DFT-PBEsol predicts that MgCdHfGeO6 (R3) has an electron effective mass m* of 0.33 m_0.
rev-vdW-DF2 gives WMo3S3Te5 (Pm) (at 4 GPa) an electron effective mass m* of 0.51 m_0.
optB88-vdW gives tetragonal BaO2 (I4/mmm, no. 139) an electron effective mass m* of 0.57 m_0.
DFT-PBEsol gives CuSbS2 (Pnma, no. 62) (strained +5.4% in shear between [100] and [001]) an electron effective mass m* of 0.61 m_0.
DFT-PBEsol predicts that Li3PO4 (Pnma) (-3% biaxial strain in the (001) plane) has an electron effective mass m* of 0.63 m_0.
GFN1-xTB (tight binding) gives ordered W0.75Mo0.25Se2 (Pmm2, no. 25) ((010) plane strained biaxially by -1.5%) (remark: doubtful: it relaxed to a cell whose proportions differ from the given one's by over 8%) an electron effective mass m* of 0.58 m_0.
PBE+D4 gives cubic LaAlO3 (Pm-3m) (+1% biaxial strain in the (111) plane) an electron effective mass m* of 0.57 m_0.
DFT-PBE predicts that w-BN (+1.2% uniaxial strain parallel to [1-100]) has an electron effective mass m* of 0.42 m_0.
AM05 gives ZnGaInO4 (R3m, no. 160) (+2% uniaxial strain parallel to [11-20]) an electron effective mass m* of 0.18 m_0. Experimentally, unstrained ZnGaInO4 (R-3m) has an electron mass of 0.2 m_e (Seebeck coefficient against carrier density).
DFT-PBE gives InGaAlN3 (P3m1) an electron effective mass m* of 0.12 m_0.
GFN1-xTB (tight binding) predicts that SiC (P-6m2, no. 187) (+1% uniaxial strain parallel to [1-100]) has an electron effective mass m* of 0.84 m_0. Experiment gives unstrained SiC (phase not stated) an electron mass of 0.6 m_e.
r2SCAN+rVV10 predicts that Cu2InAlO4 (P-3m1) has an electron effective mass m* of 0.55 m_0.
DFT (LDA) predicts that SbAlSe2Te (R3m) (remark: doubtful: the gap is so narrow that the bands may be inverted) has an electron effective mass m* of 0.22 m_0.
DFT-PBE gives Hf5SiN8 (I-4, no. 82) an electron effective mass m* of 2.03 m_0.
DFT-PBE predicts that ordered SnS1.25Se0.75 (Cm, no. 8) ((001) plane strained biaxially by -1.5%) has an electron effective mass m* of 0.38 m_0.
DFT (r2SCAN) predicts that MgZn7S6Se2 (P3m1) (+1.5% biaxial strain in the (0001) plane) has an electron effective mass m* of 0.18 m_0.
DFT (r2SCAN) gives a freestanding sheet of SrO an electron effective mass m* of 0.87 m_0.
DFT-PBEsol predicts that SrSn6N8 (Imm2) has an electron effective mass m* of 0.52 m_0.
GLLB-SC gives ZrPbO3 (I4/mcm, no. 140) an electron effective mass m* of 0.37 m_0.
DFT (LDA) gives MgB2HfO6 (R-3, no. 148) an electron effective mass m* of 1.86 m_0.
RPBE predicts that LuAgSeTe (R3m) has an electron effective mass m* of 0.38 m_0.
PBE+D3(BJ) gives ordered Cd0.5Zn0.5Te (P3m1, no. 156) an electron effective mass m* of 0.07 m_0.
DFT-PBE gives WLaSrRbO6 (F-43m, no. 216) an electron effective mass m* of 0.70 m_0.
r2SCAN+D3(BJ)-ATM predicts that ZnSnF6 (Pm) has an electron effective mass m* of 0.49 m_0.
DFT-PBE predicts that AuBr (I41/amd) has an electron effective mass m* of 0.82 m_0.
DFT-PBEsol gives Y2Sc2AlInN6 (P2/m) (-4.5% biaxial strain in the (001) plane) (remark: doubtful: the gap is so narrow that the bands may be inverted) an electron effective mass m* of 0.33 m_0.
r2SCAN+D4 predicts that S (P3_221, no. 154) ((0001) plane strained biaxially by +1.5%, remaining dimensions unchanged) has an electron effective mass m* of 0.70 m_0.
vdW-DF-cx gives SiO2 (Cc) an electron effective mass m* of 0.55 m_0. Experimentally, SiO2 (amorphous) has an electron mass of 0.5 m_e (film, tunnelling effective mass, thermally grown thin oxide, Fowler-Nordheim tunnelling).
DFT-PBEsol gives CaBrCl (P2/m) an electron effective mass m* of 0.64 m_0.
rSCAN predicts that TaPb2LaO6 (Fm-3m, no. 225) has an electron effective mass m* of 0.31 m_0.
DFT-PBEsol gives ordered Ga0.375Al0.625N (Cm, no. 8) ((001) plane strained biaxially by -1.5%, remaining dimensions unchanged) an electron effective mass m* of 0.28 m_0.
PBE+D3(BJ) gives ordered In0.25Ga0.75Se (P3m1, no. 156) an electron effective mass m* of 0.09 m_0.